DFT results

Q: What does PBEsol give for Ge$_{4}$Mn$_{3}$Mo [#146]?
A: The ΔE$_{f}$ is -0.15 eV per atom.

Q: What does PBEsol give for Ga2AlBAs4 [Cm]?
A: The electron effective mass m* is 0.31 m0.

Task: estimate the r2SCAN result for CuMg$_{2}$ [#70] (under uniaxial strain of -2% in the [010] direction).
Answer: V/N 17.5 Å^3/atom
Experiment gives unstrained CuMg2 (Fddd) a volume of 18.22 Å³/atom (diffraction).

Q: What does PBE give for Ag$_{9}$BiInSn [#38] (remark: doubtful: it includes the strain energy of another functional's geometry)?
A: The ΔE$_{f}$ is 0.05 eV per atom.

Q: What does LDA give for MoSeTe [R3m]?
A: The V/N is 21.7 Å^3/atom.

Task: estimate the MACE-MPA-0 (machine-learned potential) result for AuGeSc [#186].
Answer: V/N 18.9 Å^3/atom
As measured, AuGeSc (P63mc) has a volume of 18.34 Å³/atom (diffraction).

Task: estimate the LDA result for a sheet of Ge2SeTe (+3% biaxial strain in its plane).
Answer: electron effective mass m* 0.24 m0

Task: estimate the PBE result for AlLa$_{2}$O$_{6}$Ru [#123].
Answer: DOS within ~0.2 eV of E$_{F}$ 0.355 states/eV per atom